orthorhombic YPS (Pnma) by hybrid DFT (HSE06) -> theoretical widest band gap in the vicinity of the Fermi level 0.925 eV, theoretical E_gap (HOMO-LUMO) 0.925 eV
trigonal MnCa₂O₃ (P-3m1), In substitutional on Mn (InMn), site fraction 1/4 by hybrid DFT (HSE06) (remark: doubtful: the moment doesn't fit the electron count, so bands are partly filled on this k-mesh) -> theoretical widest band gap in the vicinity of the Fermi level 2.365 eV, theoretical E_gap (HOMO-LUMO) 0.000 eV, net spin magnetic moment per cell 14.25 Bohr magnetons, highest spin magnetic moment among all atomic sites 4.579 Bohr magnetons
monoclinic Cu₂SiS₃ by DFT (LDA) -> theoretical widest band gap in the vicinity of the Fermi level 1.173 eV, theoretical E_gap (HOMO-LUMO) 1.173 eV [experiment: band gap 2.56 eV (powder)]
B3 beryllium sulphide, Co substitutional on Be (CoBe), site fraction 1/27 by hybrid DFT (HSE06) -> theoretical widest band gap in the vicinity of the Fermi level 3.260 eV, theoretical E_gap (HOMO-LUMO) 3.260 eV, net spin magnetic moment per cell 3 Bohr magnetons, highest spin magnetic moment among all atomic sites 2.488 Bohr magnetons [experiment: undoped BeS (F-43m): band gap 5.5 eV]